Within PBE, a neutral S-on-Mo antisite defect in a sheet of molybdenum sulfide MoS2 (simulation box of 36 atoms) is found to have an ionisation energy of 5.51 eV.

the indium aluminum arsenide In2Al3As5 (C2) was studied in HSE06@PBE, where its calculated band gap equals 1.72 eV.

Within PBE, Sn substituting for P (site 1 of 2) in Ga2AlN2P (Cm) (1 in 6) is found to have an average bond length at the dopant site (4 nearest neighbors) of 2.572 Å and a relative variation of the volume per atom of 9.582 %.

Within PBEsol+D3(BJ), the indium gallium aluminum oxide In2GaAlO6 (R3) (remark: doubtful: it includes the strain energy of another functional's geometry) is found to have an E_mix (ref. In3AlO6 and Ga3AlO6, both R3) of 2.163 meV per atom.

Within WC, the thallium gallium telluride TlGaTe2 (I4/mcm) is found to have a heat of formation of -0.33 eV atom⁻¹.

ferroelectric LiTaO3 (R3c) was studied in SevenNet-0 (machine-learned potential), where its atomic volume equals 10.9 Å³/atom. Measurements on it find a volume of 10.56 Å³/atom (diffraction).

Within PET-OMat-S+D3(BJ) (machine-learned potential), the magnesium cadmium telluride MgCdTe2 (P3m1) is found to have an atomic volume of 33.9 Å³/atom.

Within PBE, the (100) facet of magnesium zinc oxide MgZnO2 (Pmn21) (6.6 Å slab) is found to have an E_surf of 1.10 J/m².

A neutral vacancy on the Ni sublattice in Pt-Ni-Al compound Pt3NiAl4 (R3) (biaxially strained by -0.5% in the (0001) plane ({111} in cubic notation), cell of 32 atoms) was studied in PBEsol, where its average outward displacement of the defect's nearest neighbors equals -0.009 Å and its largest atomic shift in the host crystal equals 0.052 Å.

A neutral O interstitial in alpha-Ga4GeO8 (C2/m) (26-atom cell, from the pure elements) was studied in PBE, where its formation energy equals 2.23 eV.

Within r2SCAN, a neutral Sn-on-Si antisite defect (site 7 of 7) in C6Ge2Si7Sn (Pm) (relative to the pure elements, supercell of 32 atoms) is found to have a formation energy of 2.43 eV.

Within MEAM (force field), FeNi (Pm-3m) is found to have an atomic volume of 11.6 Å³/atom. As measured, FeNi (P4/mmm) has a volume of 11.49 Å³/atom (diffraction).

The (100) surface of TaNbN (P4/nmm) (4.7 Å film) was studied in MACE-MPA-0 (machine-learned potential), where its E_surf equals 2.12 J/m².

Within r2SCAN, a neutral vacancy on the S sublattice (site 1 of 2) in Cd3SSe2 (Cm) (relative to the pure elements, supercell of 36 atoms) is found to have a formation energy of 3.13 eV.

Ge3Si2 (Cm) was studied in LDA, where its atomic volume equals 21.2 Å³/atom.

Within r2SCAN+D3(BJ), a neutral vacancy on the Se sublattice in S3SeSnZr (P3m1) (relative to the pure elements, supercell of 24 atoms) is found to have a formation energy of 1.72 eV.